Formula	Symmetry	System	Functional	Remark	Magnetization M [μ_B/atom]	measured
monoclinic CrMnAsP	Pm, No. 6	1/1 superlattice	optB86b-vdW	-	0.70	-
CrHfC2	I41/amd	-	PBEsol	-	0.35	-
Mn2Ga2Se5	-	ultrathin sheet, bilayer, 0° twist, Se atop Se	HSE06	-	1.11	-
monoclinic LaGdTa2O8	P2, No. 3	1/1 superlattice	PBEsol	-	0.58	-
tetragonal SmBiO2Br2	P4mm, No. 99	1/1 superlattice	rev-vdW-DF2	-	0.83	-
tetragonal CoFeAl4	P4/mmm, No. 123	-	LDA	-	0.03	-
hexagonal GdCuSi	P6_3/mmc, No. 194	-	r2SCAN	-	2.38	GdCuSi (AlB2 type, P6/mmm): saturation moment per atom = 2.3 μB
orthorhombic WPtRhCo	Ama2, No. 40	1/1 superlattice	optPBE-vdW	-	0.20	-
rutile cobalt fluoride	-	-	HSE06	-	1.00	-
Hf2Zr2MnFe3	P4mm	2 + 2 superlattice	BLYP	-	0.00	-
WFePt2	P4/mmm	-	HSE06	-	0.88	-
orthorhombic PrFeSi2	Cmcm, No. 63	-	PBEsol	-	0.47	-
cubic Co2FeAl	Fm-3m, No. 225	-	PBEsol+SOC	-	1.23	saturation moment per atom = 1.38 μB
tetragonal BaCrNiAs2	I-4m2, No. 119	-	LDA	-	0.37	-
tetragonal Y2Co3RuGe4	P-4m2, No. 115	-	MGGAC	-	0.09	-
cubic Mn2CoSn	F-43m, No. 216	-	LDA	doubtful	0.75	saturation moment per atom = 0.745 μB (polycrystal, 5 K, SQUID)
tetragonal Ca2Eu2As2O	I4/mmm, No. 139	1/1 superlattice	PBEsol+SOC	-	1.99	-
cubic MnVFeSi	F-43m, No. 216	1/1 superlattice	PBEsol+SOC	not the ground state	0.80	-
Mn2Cu5Ni5	Pmm2	1 + 1 superlattice	r2SCAN+rVV10	not the ground state	0.84	-
orthorhombic MnFePtNi3	Pmmm, No. 47	1/1 superlattice	r2SCAN	-	1.50	-
orthorhombic CoAg2NiAl4	Pmmm, No. 47	-	MGGAC	-	0.12	-
monoclinic VFe2Pt2	C2/m, No. 12	-	vdW-DF2	doubtful	0.82	-
MnSeTe	-	sheet, two layers, parallel, Se over Se	HSE03	-	1.02	-
Zn3Ir3Co2	Pmmm	1 + 1 superlattice	r2SCAN	-	0.68	-